compound	symmetry	system	experiment	functional	remark	result
K2ThSb2	P-3m1, trigonal	-	-	HSE	-	wavenumber of the lowest-lying optical phonon at the Brillouin zone centre (negative if imaginary) 79.15 1/cm
ScZn3GaO6	R3m, rhombohedral	-	-	GGA-PBEsol	-	bulk modulus B0 165 GPa
TiRu2PtAl2	Cmmm	-	-	vdW-DF3-opt2	-	enthalpy of formation -0.9 eV atom⁻¹
Hf2SSe2Te	P3m1, trigonal	-	-	rVV10	-	V/N 27 Å^3/atom
Ni7Ge	Fm-3m	+3.6% biaxial strain in the (001) plane	-	r²SCAN	-	wavenumber of the lowest-lying optical phonon at the Brillouin zone centre (negative if imaginary) 93.09 1/cm
Zr2Si2TeSe	P4mm, tetragonal	-	-	PET-OMAD-S (machine-learned potential)	-	elastic stiffness constant C44 67.84 GPa; Poisson's ratio (Voigt–Reuss–Hill average) 0.230; polycrystalline longitudinal sound velocity 4.937 km/s; shear sound speed (polycrystalline) 2.925 km/s; elastic Debye temperature θD 358.2 K
BaPtCu4	P-6m2, hexagonal	-	-	DFT-LDA	doubtful: it includes the strain energy of another functional's geometry	enthalpy of formation -0.1 eV atom⁻¹
Li4SrSb2	R-3m	+4.5% shear strain between [1-100] and [0001]	-	DFT-LDA	-	strain energy per atom 2.883 meV atom⁻¹; shear stress component 0.936 GPa
LaOs2B2	Fddd, orthorhombic	-	-	r²SCAN	-	e-ph coupling constant 0.299; electronic mean free path at T = 300 K 7.320 nm
LiScNiGe	F-43m, cubic	-	-	DD-RSH-CAM	-	calculated direct gap Eg,dir 1.036 eV
NbTaRuC	P-6m2, hexagonal	-	-	SCAN+rVV10	-	mean density of states in a window of roughly ±0.2 eV centred on EF 0.560 states/eV per atom
In4GeSb2Te	I-42m, tetragonal	-	-	r²SCAN	-	lattice parameter a 6.479 Å; c-axis lattice parameter 12.97 Å; calculated density 5.510 g/cm³; ⟨dNN⟩ 2.719 Å
CsNa2Bi	R-3m	-	-	r²SCAN	-	directional harmonic mean hole mass ⟨1/mh*⟩⁻¹ 0.178 mₑ
LaSiGe	P6/mmm	-	-	HSE	-	mean density of states in a window of roughly ±0.2 eV centred on EF 0.543 states/eV per atom
Sc2S3	C2/m	-0.75% uniaxial strain along [010]	unstrained Sc2S3 (Fddd): band gap 2.78 eV	HSE	-	calculated direct gap Eg,dir 2.272 eV
SrLaCuGa	F-43m, cubic	-	-	rVV10	-	V/N 27 Å^3/atom
zinc metatitanate (ZnTiO3)	Pnma, orthorhombic	keeping the ZnZrO3 lattice	-	r²SCAN	without LO-TO splitting	highest optical phonon frequency at Γ 689 1/cm
ordered Mg0.75Cd0.25O	P3m1, trigonal	-	-	GGA-PBEsol	-	wavenumber of the lowest-lying optical phonon at the Brillouin zone centre (negative if imaginary) 57.47 1/cm
TiAlSi	P-62m, hexagonal	-	-	GGA-PBEsol	-	bulk modulus B0 133 GPa
Pb3ZnS3Te	R3m	-	-	HSE	-	V/N 29 Å^3/atom
BeZnGe2As4	I-4, tetragonal	+1% axial strain along [110] at fixed cross-section	-	GGA-PBEsol	-	calculated direct gap Eg,dir 0.682 eV
Al3BiSb2O6	C2/m, monoclinic	-	-	GGA-PBEsol	-	V/N 13 Å^3/atom
AgCuF6	R-3, rhombohedral	+2.4% isotropic strain within the (11-20) plane	-	GGA-PBEsol	-	wavenumber of the lowest-lying optical phonon at the Brillouin zone centre (negative if imaginary) 71.35 1/cm
Li2TeSeO6F2	Cm	-	-	HSE06+D3(BJ)	-	V/N 14 Å^3/atom
Ta3W2N5	P-6m2	-	-	SevenNet-0 (machine-learned potential)	-	enthalpy of formation -0.7 eV atom⁻¹
NiCu3	P4/mmm, tetragonal	-	-	r2SCAN+rVV10	-	in-plane ρ0 × λ (⊥ c) 6.518 10⁻¹⁶ Ω m²; (ρλ)_c 8.319 10⁻¹⁶ Ω m²; ΔE relative to I4/mmm 0.11 meV atom⁻¹
ZrSi3C4	R3m, rhombohedral	keeping the TiSi3C4 lattice	-	rev-vdW-DF2	-	calculated energy gap 1.1 eV
BeCd2ZnTe4	R3m, rhombohedral	+3% isotropic strain within the (0001) plane	-	HSE	-	lattice parameter a 4.523 Å; c-axis lattice parameter 42.85 Å; calculated density 5.313 g/cm³; ⟨dNN⟩ 2.648 Å; shortest Be–neighbor distance in the first coordination shell 2.414 Å; maximum first-shell bond length around beryllium 2.695 Å
lead telluride (PbTe)	P6_3/mmc, hexagonal	+1.6% strain applied along the [11-20] axis	-	HSE	-	mean lateral strain ε_lat -0.485 %
ZrGaAl2	I4/mmm, tetragonal	-	-	DFT-LDA	-	V/N 17 Å^3/atom
B19 TiAu	Pmma, orthorhombic	under biaxial strain of -3% in the (100) plane, other dimensions fixed	unstrained TiAu (orthorhombic Pmma): ordered moment 0.15 μB (for Ti, neutron diffraction)	AM05+SOC	-	mean density of states in a window of roughly ±0.2 eV centred on EF 1.079 states/eV per atom; highest spin magnetic moment among all atomic sites 0.345 μ_B; maximum absolute local orbital moment 0.004 μ_B
CuNiO2	C2/m, monoclinic	+0.5% isotropic strain within the (001) plane	-	GGA-PBEsol	without LO-TO splitting	highest optical phonon frequency at Γ 438 1/cm